Q: What does r2SCAN give for Cs2Hg2Br2I3Cl [Pm, no. 6] (-0.8% uniaxial strain along [001])?
A: The atomic volume is 45.2 Å^3/atom.

Task: estimate the EAM (force field) result for AlAg [Pmma, no. 51].
Answer: atomic volume 17.0 Å^3/atom
Experimentally, AlAg (R-3m) has a volume of 17.18 Å³/atom (diffraction).

Q: What does PBEsol give for TaRuCu3Pt [R3m]?
A: The atomic volume is 13.4 Å^3/atom.

Task: estimate the PET-OMat-S (machine-learned potential) result for FeCo2Ni2Pt [Amm2] (Amm2 order with 57% unlike pairs).
Answer: atomic volume 11.9 Å^3/atom

Q: What does r2SCAN give for TiNbCo4 [R3m, no. 160] (remark: doubtful)?
A: The atomic volume is 12.7 Å^3/atom.

Q: What does vdW-DF3-opt2 give for ZnN [F-43m]?
A: The atomic volume is 11.7 Å^3/atom.

Task: estimate the LDA result for MnPd [P4/mmm, no. 123].
Answer: atomic volume 13.3 Å^3/atom
Measurements on it find a volume of 14.84 Å³/atom (diffraction).

Q: What does bond-order (force field) give for wurtzite GaAs [P63mc] (+3% biaxial strain in the (11-20) plane)?
A: The atomic volume is 23.6 Å^3/atom.
Measurements on unstrained GaAs (F-43m) find a volume of 22.59 Å³/atom (diffraction).